| Compound | Space group | Functional | Remark | Magnetization M [Bohr magnetons per atom] | experiment |
|---|---|---|---|---|---|
| titanium nitride iodide (TiNI) | R-3m | r2SCAN+D4 | - | 0.00 | - |
| AuThN | R-3m | r2SCAN+rVV10 | - | 0.00 | - |
| C1 N2 Th3 | P-3m1 | DFT (r2SCAN) | - | 0.00 | - |
| BaGeSi3O9 | Ama2 | DFT (r2SCAN) | - | 0.00 | - |
| BaYPb intermetallic | Pnma | DFT-PBE | - | 0.32 | - |
| L10 FeNi | P4/mmm | DFT-PBE | - | 1.64 | Fe0.5Ni0.5 (alloy, Fm-3m): saturation moment per atom = 1.65 μB (magnetisation) |
| iron cobalt nickel phosphide FeCo2Ni3P3 | Amm2 | DFT (r2SCAN) | - | 0.14 | - |
| lanthanum thorium nitride LaThN2 | P63/mmc | DFT (r2SCAN) | - | 0.13 | - |
| MgCu4Sn-type LaMgNi4 | - | DFT (r2SCAN) | the magnetic order is undecided | 0.12 | - |
| TiPd2 intermetallic | I4/mmm | DFT (r2SCAN) | - | 0.00 | - |
| Ca2Pt intermetallic | P-62m | DFT (r2SCAN) | - | 0.00 | - |
| ScPS | Cmcm | DFT (r2SCAN) | - | 0.00 | - |
| CaPd3 intermetallic | Pm-3m | DFT-PBE | - | 0.00 | - |
| yttrium copper telluride YCuTe2 | P63mc | r2SCAN+rVV10 | - | 0.00 | - |
| BaRhGa intermetallic | P4/nmm | DFT-PBE | - | 0.00 | - |
| CaLaNi3 intermetallic | Aem2 | DFT (r2SCAN) | - | 0.00 | - |